Computed values

rhombohedral La₃YGa₄O₁₂ in #161 was studied in r²SCAN, for one domain at 0 K, where its magnitude of the longitudinal piezoelectric coefficient d_33 along c equals 11.5 pC/N.
Within DFT-r2SCAN, the hexagonal MnSe(10-13) surface in #194 (remark: perhaps lowered by a distortion) is found to have a surface energy per unit area of 0.6 J/m2.
Within DFT-r2SCAN, tetragonal La₅GaSe₄ in #87 is found to have an electrical resistivity of a square nanowire 8 nm wide at 300 K (r2SCAN, with any SOC correction) of 50.1 μΩ-cm, a Drude momentum relaxation time of electrons at 300 K in r2SCAN, with any spin-orbit coupling correction included of 14.4 fs, a phonon contribution to the resistivity at 77 K from Ziman's formula with the r2SCAN functional and any spin-orbit coupling (SOC) correction of 6.61 μΩ-cm, a r2SCAN plasma frequency of 3.04 eV, a r2SCAN phonon-limited temperature coefficient of resistivity α at 300 K with any correction for spin-orbit coupling of 0.352 % per K and a resistivity anisotropy ρ_max/ρ_min (r2SCAN, with any spin-orbit correction) of 1.37.
tetragonal ZnTa₂O₆ in #137 was studied in r²SCANh, where its enthalpy of formation equals -2.8 eV per atom.
2H-MoS₂ was studied in DFT-r2SCAN, where its ion-clamped dielectric constant (r²SCAN) equals 11.73. When it is measured, the electronic permittivity is 6.2 (single crystal, along c, oscillator fit to polarized infrared reflectance).
Within r²SCAN+D4, HgV2O6 in C2/m is found to have a crystal density of 6.03 g/cm³.
the monoclinic PbGe₅O₁₂(010) surface in #3 was studied in DFT-r2SCAN, where its surface energy per unit area equals 1.2 J/m2.
orthorhombic Li₂Fe₄B₅ in #69 was studied in DFT-PBEsol, where its V/N equals 9 A^3/atom.
hexagonal MoO₃ in #176 was studied in r²SCAN+U, where its crystal density equals 3.89 g/cm³ and its formation energy ΔE_cp relative to the most competing phases equals 48 meV per atom. In the lab, MoO3 (molybdite, orthorhombic, Pnma) shows a density of 4.692 g/cm³ (294 K).
Within Boltzmann equation in r²SCAN+U, with Ca's mass set to 232, CaThV2O8 in I-4 (temperature: 300, mass of: Ca, mass: 232.0) is found to have an interband tunnelling share of the lattice thermal conductivity at 300 K (Boltzmann equation, r²SCAN+U, modified mass for one element) of 8.68 %, a ratio of four-phonon to total scattering for heat-transporting modes at T = 300 K in an r2SCAN+U BTE calculation with the mass of one atomic species altered of 4.8 %, a mean free path above which phonons carry half of the heat at 300 K (Boltzmann transport equation, r²SCAN+U, altered mass for one element) of 32.4 nm, a r²SCAN+U phonon BTE thermal conductivity in the a direction at 300 K with a modified mass for one atomic species of 3.94 W/m-K, a b-axis κ_L at 300 K (r2SCAN+U, phonon BTE, one element's mass altered) of 3.94 W/m-K and a c-axis lattice thermal conductivity at 300 K from the Boltzmann transport equation in r2SCAN+U with the atomic mass of one element modified of 3.02 W/m-K.
Within DFT-HSE06, hexagonal MgAl₂WN₄ in #194 is found to have a V/N of 10 A^3/atom.
orthorhombic CoAs in #62 was studied in DFT-r2SCAN, where its shear modulus equals 87 GPa and its Young's modulus of elasticity equals 220 GPa.